rhombohedral cesium germanium trichloride, on the r2SCAN+rVV10 structure / evGW0 / calculated smallest direct band-gap energy Eg,dir: 3.57 eV
o-FeLuO3 / PBE0 / unit cell dimension a: 5.543 angstrom / b lattice parameter: 7.584 angstrom / c-axis lattice parameter: 5.209 angstrom; vs lab value: a = 5.215, b = 5.554, c = 7.564 Å (orthorhombic perovskite, Pbnm setting, powder XRD, on the paper's own axes)
CrF3 (chromium(III) fluoride) (R-3c, No. 167) / rVV10 / enthalpy of formation: -2.8 eV per atom; vs lab value: formation enthalpy -265.2 kcal/mol (298 K)
hexagonal yttrium indium oxide (P6_3cm, No. 185) / PBE0 / enthalpy of formation: -2.7 eV per atom
Mo2BC (molybdenum borocarbide) (Cmcm, No. 63) / r²SCAN / unit cell dimension a: 3.098 angstrom / b lattice parameter: 17.408 angstrom / c-axis lattice parameter: 3.065 angstrom
K3Ta2AsS11 (Cc), on the r2SCAN structure / LC-ωPBE / calculated smallest direct band-gap energy Eg,dir: 7.78 eV; vs lab value: optical gap 2.21 eV (powder, electronic absorption spectroscopy)
marcasite-type iron diselenide (Pnnm, No. 58) / PBE+D3 / total magnetic moment per atom: 0.0 μB/atom
LuPrSe3 (Cmcm, No. 63) / HSE / unit cell dimension a: 4.038 angstrom / b lattice parameter: 13.128 angstrom / c-axis lattice parameter: 9.953 angstrom; vs lab value: a = 4.005, b = 12.996, c = 9.865 Å (193 K, diffraction, on the paper's own axes)
In3AgK2Se6 (C2/c, No. 15) / GGA-PBE / enthalpy of formation: -0.8 eV per atom
rock-salt rubidium chloride, on the r2SCAN+rVV10 structure / r2SCAN0 / calculated band gap Eg: 7.4 eV; vs lab value: band gap 8.3 eV
TmZn (Pm-3m) / r2SCANh / bulk elastic modulus: 73 GPa; vs lab value: bulk modulus 70.7 GPa (300 K)
Ni3TeO6 (nickel orthotellurate) (R3, No. 146) / revPBE+D3 (remark: D3 may have made this false) / unit cell dimension a: 5.128 angstrom / c-axis lattice parameter: 13.830 angstrom; vs lab value: a = 5.11, c = 13.74 Å (trigonal (rhombohedral lattice), corundum-related, 300 K, hexagonal setting, X-ray diffraction)
jeppeite (K2Ti6O13) (C2/m) / rVV10 / V/N: 13 A^3/atom; vs lab value: volume 12.73 Å³/atom (diffraction)
Li6Rb5B11O22 (C2, No. 5) / HSE06+D3 / calculated smallest direct band-gap energy Eg,dir: 6.38 eV
EuB6 (europium hexaboride) (Pm-3m, No. 221) / vdW-DF2 / bulk elastic modulus: 147 GPa; vs lab value: bulk modulus 157 GPa (single crystal, 298 K, X-ray compression)
antifluorite Be2B (Fm-3m) / SCAN / bulk elastic modulus: 150 GPa; vs lab value: bulk modulus 124 GPa (298 K, adiabatic)